Simulation summary

Calculations on PbBaO3 (No. 160) with r2SCAN meta-GGA yield a lowest ω_opt(Γ) (< 0 if imaginary) of 74.91 cm^-1.
Calculations on AlSeCl7 (No. 1) (under an applied pressure of 6 GPa) with rVV10 yield a lowest ω_opt(Γ) (< 0 if imaginary) of 69.06 cm^-1.
With r2SCAN meta-GGA, we obtain for Fe2YGeSi (No. 107) (remark: doubtful: it relaxed to a cell whose proportions differ from the given one's by over 8%) a lowest ω_opt(Γ) (< 0 if imaginary) of 127.6 cm^-1.
Calculations on SnCuAsSe (No. 160) with r2SCAN meta-GGA yield a lowest ω_opt(Γ) (< 0 if imaginary) of 44.90 cm^-1.
Calculations on Ca2O5I (No. 5) with DFT (PBEsol) yield a lowest ω_opt(Γ) (< 0 if imaginary) of 148.5 cm^-1.
With DFT (PBEsol), we obtain for CdSr2O3 (No. 164) a lowest ω_opt(Γ) (< 0 if imaginary) of 82.30 cm^-1, a direction-averaged lattice contribution to the thermal conductivity at 300 K of 4.517 W/m·K, a lattice thermal conductivity κ_⊥ (normal to c) at 300 K of 4.937 W/m·K, a c-axis lattice thermal conductivity at 300 K of 3.678 W/m·K and a directionally averaged lattice thermal conductivity at 300 K without isotope scattering of 4.544 W/m·K.
With MACE-MPA-0 (machine-learned potential), we obtain for PdHf5 (No. 123) a lowest ω_opt(Γ) (< 0 if imaginary) of 52.36 cm^-1.
With DFT (PBEsol), we obtain for GaCdSbTe (No. 160) ((0001) plane strained biaxially by +2.25%) a lowest ω_opt(Γ) (< 0 if imaginary) of 33.24 cm^-1.
Calculations on LuGa2AlO6 (R-3) with HSE06 hybrid DFT yield a lowest ω_opt(Γ) (< 0 if imaginary) of 94.73 cm^-1.
Calculations on Ba2GeO4 (I4/mmm) (+1% uniaxial strain along [001]) with DFT (PBEsol) yield a lowest ω_opt(Γ) (< 0 if imaginary) of 101.2 cm^-1.
Calculations on HfScN2 (No. 194) with PET-OMat-S (machine-learned potential) yield a lowest ω_opt(Γ) (< 0 if imaginary) of 77.81 cm^-1.
Calculations on Hg5Mg2S7 (No. 160) (+3% shear, axes [0001] and [1-100]) with PET-OMAD-S (machine-learned potential) yield a lowest ω_opt(Γ) (< 0 if imaginary) of 14.80 cm^-1.
With HSE06 hybrid DFT, we obtain for scheelite ZrGeO4 ((001) plane strained biaxially by +1.5%) a lowest ω_opt(Γ) (< 0 if imaginary) of 172.2 cm^-1.
Calculations on WMoSi2C4 (P3m1) with SevenNet-0 (machine-learned potential) yield a lowest ω_opt(Γ) (< 0 if imaginary) of 37.11 cm^-1.
With r2SCAN meta-GGA, we obtain for orthorhombic ScLaO3 (uniaxially strained by +2.4% along [010], zero transverse strain) a lowest ω_opt(Γ) (< 0 if imaginary) of 89.68 cm^-1, a mean electronic dielectric constant ε_∞ of 4.613 and a mean long-wavelength refractive index of 2.148. Experiment gives ScLaO3 (Pnma) a refractive index of 2.15 (film, ellipsometry at 400 nm).
Calculations on Rh7W (No. 225) with DFT (PBEsol) yield a lowest ω_opt(Γ) (< 0 if imaginary) of 95.99 cm^-1, an EPC constant λ of 0.319 and an electron mean free path λ (300 K) of 7.988 nm.